DFT results

Within r²SCAN, trigonal LaIrNbO6 (space group P-31c) is found to have a formation enthalpy of -2.47 eV atom⁻¹.
Within DFT-LDA, tetragonal PbMoO4 (space group I4_1/a) (at 16 GPa) is found to have an average volume per atom of 12.2 Å^3/atom. In experiments on PbMoO4 (I41/a) at ambient pressure, the volume is 14.90 Å³/atom (diffraction).
orthorhombic TiSi2C3 (space group Cmc2_1) was studied in PBEsol+DMFT, where its highest long-lived on-site d-electron moment in the paramagnetic (PM) phase equals 0.049 μ_B and its highest instantaneous on-site magnetic moment of the d electrons equals 1.447 μ_B.
LuGaB2O6 (space group R-3) was studied in GGA-PBEsol, where its formation enthalpy equals -2.69 eV atom⁻¹.
tetragonal LiAg2TaSe4 (space group I-4) (uniaxial strain ∥ [100]: -4.5%) was studied in SG4, where its me* equals 0.74 mₑ.
Within r²SCAN, Gd2Ni2In (space group P4/mbm) is found to have a bulk elastic modulus of 84 GPa.
monoclinic ordered Ba0.25Sr0.5Ca0.25Te (space group P2/m) was studied in GGA-PBEsol (remark: without LO-TO splitting), where its highest phonon wavenumber at q = 0 (without LO–TO splitting) equals 166 1/cm.
Within PET-OMat-S+D3(BJ) (machine-learned potential), SnF4 (space group C2/c) is found to have a wavenumber of the lowest-lying optical phonon at the Brillouin zone centre (negative if imaginary) of 114.0 1/cm.
Within PET-OMat-S (machine-learned potential), tetragonal W2RuNi (space group P4/mmm) (remark: without LO-TO splitting) is found to have a highest phonon wavenumber at q = 0 (without LO–TO splitting) of 230 1/cm.
monoclinic ordered Ge0.6Sn0.4Se0.2Te0.8 (space group Cm) was studied in r²SCAN, where its average of the 6 shortest interatomic distances from the Ge site equals 3.047 Å.
Ge-III was studied in r²SCAN, where its median photon energy of the optical transitions equals 2.536 eV.
TeAsI (space group C2/m) was studied in r2SCAN+D3(BJ), where its bulk elastic modulus equals 22 GPa.
rhombohedral AgGaSe2 (space group R-3m) was studied in HSE, where its average volume per atom equals 24.1 Å^3/atom. In the lab, AgGaSe2 (I-42d) shows a volume of 24.42 Å³/atom (diffraction).
tetragonal ordered NbW0.2Mo0.8 (space group P4/mmm) was studied in HSE, where its average DOS within approximately ±0.2 eV of the Fermi level equals 0.552 states/eV per atom, its GH equals 74.07 GPa, its Hill-averaged Young's modulus equals 201.5 GPa, its elastic constant C11 equals 412.0 GPa, its elastic constant C12 equals 160.0 GPa and its elastic constant C13 equals 150.9 GPa.
Within PET-OMat-S (machine-learned potential), monoclinic Ni3Co4Ag (space group Cm) is found to have a formation enthalpy of 0.14 eV atom⁻¹.
monoclinic GaSb2Se (space group C2/m) (P-1 before relaxation) was studied in SevenNet-l3i5 (machine-learned potential) (remark: doubtful: it relaxed to a cell whose proportions differ from the given one's by over 8%), where its formation enthalpy equals -0.22 eV atom⁻¹.
Within r2SCAN+D3(BJ), triclinic C16H4F10N4 (space group P-1) (at 1 GPa) is found to have a unit cell dimension a of 4.740 Å, a b-axis length of 6.902 Å, a unit-cell parameter c of 10.44 Å, a theoretical density of 2.165 g cm⁻³, an average nearest-neighbor distance of 1.280 Å and a shortest H–neighbor distance in the first coordination shell of 1.080 Å. Experimentally, C16H4F10N4 (P-1) has a = 4.881, b = 7.116, c = 10.683 Å (single crystal, 100 K, single-crystal X-ray diffraction, on the paper's own axes).
Within r²SCAN, orthorhombic La4Au3Cu (space group Pmm2) is found to have an average volume per atom of 27.1 Å^3/atom.
Within r²SCAN, NbCr3Al2C2 (space group P3m1) (-1% biaxial strain in the (0001) plane) is found to have a perpendicular strain ε⊥ along the (0001) normal of 0.680 %.
Within r2SCAN+rVV10, orthorhombic ordered Mo0.5W0.5Co2Ni (space group Cmmm) (-1.2% biaxial strain parallel to (010)) is found to have an average volume per atom of 11.2 Å^3/atom.
trigonal Ba3Ga3Si2SbO14 (space group P321) was studied in r²SCAN, where its me* equals 0.45 mₑ.
Within SevenNet-0 (machine-learned potential), orthorhombic Na4Ga3Ge (space group Pmm2) is found to have a formation enthalpy of -0.06 eV atom⁻¹.
Within r2SCAN+rVV10, rhombohedral graphite (C) (space group R-3m) is found to have an average volume per atom of 8.7 Å^3/atom. As measured, it has a volume of 8.74 Å³/atom (diffraction).
orthorhombic Y3SiN (space group Cmcm) (+1% biaxial strain parallel to (001)) was studied in PET-OMat-S (machine-learned potential), where its E_strained − E_unstrained equals 1.763 meV atom⁻¹ and its average of the two in-plane principal stresses (tension taken as positive) equals 1.361 GPa.